PBEsol gives Cd3HgSn4S4 [Cm] (-1% uniaxial strain along [001]) an a of 11.99 Å, a cell parameter along the b axis of 7.956 Å, a unit-cell parameter c of 7.155 Å, a ρ of 6.550 g/cm^3, a mean NN distance of 2.670 Å and a shortest center-to-vertex distance in the Cd coordination polyhedron of 2.685 Å.

r2SCAN predicts that wurtzite AlAs [P63mc] (-1.2% uniaxial strain along [0001]) has an a of 4.013 Å, a unit-cell parameter c of 6.508 Å, a ρ of 3.728 g/cm^3, a mean NN distance of 2.450 Å, a shortest center-to-vertex distance in the As coordination polyhedron of 2.450 Å and a d_max from As to its first coordination shell of 2.453 Å. As measured, unstrained AlAs (zincblende, F-43m) has a density of 3.7 g/cm³ (298 K).

r2SCAN predicts that orthorhombic ordered Cd0.2Hg0.6Zn0.2Se [Imm2] has an a of 4.276 Å, a cell parameter along the b axis of 4.276 Å, a unit-cell parameter c of 30.55 Å, a ρ of 6.984 g/cm^3, a mean NN distance of 2.609 Å and a shortest center-to-vertex distance in the Cd coordination polyhedron of 2.647 Å.

r2SCAN predicts that trigonal Co2SiGe2 [P-3m1] has an a of 3.925 Å, a unit-cell parameter c of 4.813 Å, a ρ of 7.532 g/cm^3 and a mean NN distance of 2.388 Å.

r2SCAN gives RbTe [Pbam] an a of 5.888 Å, a cell parameter along the b axis of 11.20 Å, a unit-cell parameter c of 4.888 Å, a ρ of 4.392 g/cm^3 and a mean NN distance of 3.226 Å. Experimentally, it has a = 11.151, b = 5.854, c = 4.821 Å (Rietveld refinement of powder diffraction data, on the paper's own axes).

r2SCAN predicts that trigonal SrNi2F6 [P-31m] has an a of 5.233 Å, a unit-cell parameter c of 5.244 Å, a ρ of 4.260 g/cm^3 and a mean NN distance of 2.052 Å.

r2SCAN gives HfZrO4 [Pc] (-1% biaxial strain in the (001) plane) an a of 5.028 Å, a cell parameter along the b axis of 5.001 Å, a unit-cell parameter c of 5.302 Å, a ρ of 8.313 g/cm^3, a mean NN distance of 2.055 Å and a shortest center-to-vertex distance in the Zr coordination polyhedron of 2.025 Å.

r2SCAN predicts that cubic RhAsS [P213] has an a of 5.808 Å, a ρ of 7.116 g/cm^3 and a mean NN distance of 2.337 Å. In experiments on RhAsS (pyrite-type derivative), the density is 7.22 g/cm³ (298 K, X-ray density).

r2SCAN gives LaCdO2Br [I4mm] an a of 4.168 Å, a unit-cell parameter c of 12.39 Å, a ρ of 5.606 g/cm^3, a mean NN distance of 2.502 Å and a mean Cd–neighbor distance (4 nearest neighbors) of 2.225 Å.

r2SCAN gives tetragonal NiAu3 [P4/mmm] (biaxial ε_∥ = -1.5%, (001) plane) an a of 2.880 Å, a unit-cell parameter c of 7.554 Å, a ρ of 17.21 g/cm^3, a mean NN distance of 2.696 Å, a shortest center-to-vertex distance in the Au coordination polyhedron of 2.634 Å and a d_max from Au to its first coordination shell of 2.930 Å.

r2SCAN+rVV10 predicts that monoclinic TlBr2I [C2/m] has an a of 10.34 Å, a cell parameter along the b axis of 4.843 Å, a unit-cell parameter c of 5.721 Å, a ρ of 5.741 g/cm^3, a mean NN distance of 2.866 Å and a cell angle beta (conventional cell) of 97.27 deg.

PBEsol gives orthorhombic MnFeNi [Imm2] (remark: doubtful) an a of 2.449 Å, a cell parameter along the b axis of 3.495 Å, a unit-cell parameter c of 7.407 Å, a ρ of 8.879 g/cm^3 and a mean NN distance of 2.449 Å.